Within DFT-PBEsol, GeSi2N4 (space group Pm) (-1% equibiaxial strain in (100)) is found to have a cell length a of 7.792 Å, a unit-cell parameter b of 2.948 Å, a length of lattice vector c of 7.716 Å, a mass density of 3.966 g/cm³, a ⟨d_NN⟩ of 1.749 Å and a minimum distance from Si to its nearest neighbors of 1.727 Å.
Within DFT (LDA), KLi2BN2 (space group I4/mmm) (+0.5% equibiaxial strain in (110)) is found to have a cell length a of 3.834 Å, a length of lattice vector c of 9.038 Å, a mass density of 2.295 g/cm³, a ⟨d_NN⟩ of 1.828 Å, a minimum distance from N to its nearest neighbors of 1.337 Å and a first-shell N bond distance (max.) of 1.337 Å.
FeSe (ferrous selenide) (space group Cmme) (-1.2% equibiaxial strain in (001)) was studied in rev-vdW-DF2, where its cell length a equals 5.025 Å, its unit-cell parameter b equals 5.117 Å, its length of lattice vector c equals 5.628 Å, its mass density equals 6.188 g/cm³, its ⟨d_NN⟩ equals 2.329 Å and its minimum distance from Se to its nearest neighbors equals 2.329 Å. As measured, FeSe (Cmme) has a = 5.309, b = 5.331, c = 5.487 Å (50 K, neutron powder diffraction, on the paper's own axes). As measured, unstrained FeSe (P4/nmm) has a density of 6.7 g/cm³ (300 K).
Within DFT-PBEsol, PtPdSi2 (space group P21/m) (-1% equibiaxial strain in (010)) is found to have a cell length a of 5.487 Å, a unit-cell parameter b of 3.598 Å, a length of lattice vector c of 5.918 Å, a mass density of 10.16 g/cm³, a ⟨d_NN⟩ of 2.416 Å and a minimum distance from Pd to its nearest neighbors of 2.412 Å.
Within DFT-PBEsol, In2PCl (space group R-3m) is found to have a cell length a of 4.049 Å, a length of lattice vector c of 20.33 Å, a mass density of 5.110 g/cm³ and a ⟨d_NN⟩ of 2.811 Å.
Within PBE+D3(BJ), ordered In0.25Ga0.75Te (space group P3m1) (-0.8% equibiaxial strain in (0001)) is found to have a cell length a of 4.100 Å, a length of lattice vector c of 16.88 Å, a mass density of 5.639 g/cm³, a ⟨d_NN⟩ of 2.622 Å, a minimum distance from In to its nearest neighbors of 2.606 Å and a first-shell In bond distance (max.) of 2.806 Å.
Within DFT-PBE, ordered Sc0.25In0.75N (space group Pm-3m) is found to have a cell length a of 4.668 Å, a mass density of 7.272 g/cm³, a ⟨d_NN⟩ of 2.334 Å, a minimum distance from In to its nearest neighbors of 2.334 Å and a first-shell In bond distance (max.) of 2.334 Å.
hexagonal gadolinium(III) oxide (-3% uniaxial deformation along [1-100]) was studied in DFT-PBEsol, where its cell length a equals 3.638 Å, its length of lattice vector c equals 5.882 Å, its mass density equals 8.716 g/cm³, its ⟨d_NN⟩ equals 2.268 Å, its minimum distance from Gd to its nearest neighbors equals 2.218 Å and its first-shell Gd bond distance (max.) equals 2.636 Å. As measured, unstrained Gd2O3 (body-centred cubic, Ia-3) has a density of 7.407 g/cm³ (288 K).
Within DFT-PBE, In2GaAlO6 (space group P-6m2) (+0.8% uniaxial deformation along [0001]) is found to have a cell length a of 3.321 Å, a length of lattice vector c of 12.22 Å, a mass density of 6.008 g/cm³, a ⟨d_NN⟩ of 1.990 Å, a minimum distance from O to its nearest neighbors of 1.899 Å and a first-shell O bond distance (max.) of 2.209 Å.
ZrSnSe4 (space group P2/m) (-3% biaxial strain in the (100) plane) was studied in PBE+D3(BJ), where its cell length a equals 6.177 Å, its unit-cell parameter b equals 3.657 Å, its length of lattice vector c equals 6.509 Å, its mass density equals 5.940 g/cm³, its ⟨d_NN⟩ equals 2.682 Å and its minimum distance from Se to its nearest neighbors equals 2.673 Å.
Y2O3 (yttrium(III) oxide) (space group R-3c) (-1.6% equibiaxial strain in (11-20)) was studied in DFT-PBE, where its cell length a equals 5.753 Å, its length of lattice vector c equals 14.95 Å, its mass density equals 5.177 g/cm³, its ⟨d_NN⟩ equals 2.227 Å, its minimum distance from O to its nearest neighbors equals 2.226 Å and its first-shell O bond distance (max.) equals 2.362 Å. Measurements on unstrained Y2O3 (Ia-3) find a density of 5.01 g/cm³ (298 K).
Sc2TaNbN4 (space group P-6m2) was studied in DFT-PBE, where its cell length a equals 3.078 Å, its length of lattice vector c equals 10.62 Å, its mass density equals 7.999 g/cm³ and its ⟨d_NN⟩ equals 2.217 Å.
Within rVV10, WMoS2Te2 (space group P-6m2) is found to have a cell length a of 3.386 Å, a length of lattice vector c of 13.43 Å, a mass density of 7.460 g/cm³ and a ⟨d_NN⟩ of 2.608 Å.
A two-dimensional (2D) nanosheet of Sn2Ge2SeTe3 was studied in rev-vdW-DF2, where its cell length a equals 4.299 Å, its unit-cell parameter b equals 4.514 Å, its ⟨d_NN⟩ equals 2.791 Å, its separation of the outermost nuclei along the surface normal equals 8.844 Å, its minimum distance from Se to its nearest neighbors equals 2.734 Å and its first-shell Se bond distance (max.) equals 2.887 Å.
Zr2TaNbSi4 (space group P2/m) (+1% biaxial strain in the (100) plane) was studied in DFT-r2SCAN, where its cell length a equals 6.376 Å, its unit-cell parameter b equals 3.747 Å, its length of lattice vector c equals 6.523 Å, its mass density equals 6.439 g/cm³, its ⟨d_NN⟩ equals 2.612 Å and its minimum distance from Si to its nearest neighbors equals 2.586 Å.
Within DFT-PBE, W13Co7Ni6 (space group R-3m) is found to have a cell length a of 4.770 Å and a length of lattice vector c of 52.00 Å.
SnSSe (space group Cm) (+2% equibiaxial strain in (001)) was studied in r²SCAN+D3(BJ), where its cell length a equals 14.07 Å, its unit-cell parameter b equals 3.820 Å, its length of lattice vector c equals 8.828 Å, its mass density equals 5.018 g/cm³, its ⟨d_NN⟩ equals 2.614 Å and its minimum distance from S to its nearest neighbors equals 2.563 Å.
Within rev-vdW-DF2, Sc2Ge2Te5 (space group P-3m1) (+1.2% equibiaxial strain in (0001)) is found to have a cell length a of 4.219 Å, a length of lattice vector c of 16.92 Å, a mass density of 5.560 g/cm³, a ⟨d_NN⟩ of 2.928 Å, a minimum distance from Sc to its nearest neighbors of 2.852 Å and a first-shell Sc bond distance (max.) of 3.078 Å.
Within DFT-PBEsol, BaS (barium sulphide) (space group P63/mmc) (+0.8% uniaxial deformation along [1-100]) is found to have a cell length a of 4.398 Å, a length of lattice vector c of 7.673 Å, a mass density of 4.402 g/cm³, a ⟨d_NN⟩ of 3.175 Å, a minimum distance from S to its nearest neighbors of 3.175 Å and a first-shell S bond distance (max.) of 3.180 Å. In the lab, unstrained BaS (cubic, Fm-3m) shows a density of 4.376 g/cm³ (298 K).
ordered Mg0.4Zn0.6O (space group Imm2) (-1.5% equibiaxial strain in (010)) was studied in DFT-r2SCAN, where its cell length a equals 3.180 Å, its unit-cell parameter b equals 16.32 Å, its length of lattice vector c equals 4.489 Å, its mass density equals 4.630 g/cm³, its ⟨d_NN⟩ equals 1.957 Å and its minimum distance from Mg to its nearest neighbors equals 1.947 Å.
Within DFT-PBE, CuCo2AlO4 (space group C2/m) is found to have a cell length a of 11.67 Å, a unit-cell parameter b of 2.882 Å, a length of lattice vector c of 4.975 Å, a mass density of 5.462 g/cm³, a ⟨d_NN⟩ of 1.903 Å and a conventional unit-cell parameter β of 98.15 degrees.
anatase titania (space group I41/amd) (+1.2% uniaxial deformation along [001]) was studied in DFT-PBEsol, where its cell length a equals 3.760 Å, its length of lattice vector c equals 9.667 Å, its mass density equals 3.882 g/cm³, its ⟨d_NN⟩ equals 1.927 Å, its minimum distance from O to its nearest neighbors equals 1.927 Å and its first-shell O bond distance (max.) equals 1.993 Å. When unstrained TiO2 (anatase, I41/amd) is measured, a = 3.8, c = 9.5 Å and the density is 3.8 g/cm³ (powder, 298 K).
Within DFT-PBEsol, ordered Sc0.75In0.25N (space group C2/m) (-1.5% equibiaxial strain in (001)) is found to have a cell length a of 20.64 Å, a unit-cell parameter b of 3.152 Å, a length of lattice vector c of 5.584 Å, a mass density of 5.616 g/cm³, a ⟨d_NN⟩ of 2.213 Å and a minimum distance from Sc to its nearest neighbors of 2.180 Å.
Within PBE+U, K2Nb4V2O13 (space group C2/m) is found to have a cell length a of 15.99 Å, a unit-cell parameter b of 4.020 Å, a length of lattice vector c of 9.649 Å and a conventional unit-cell parameter β of 99.50 degrees.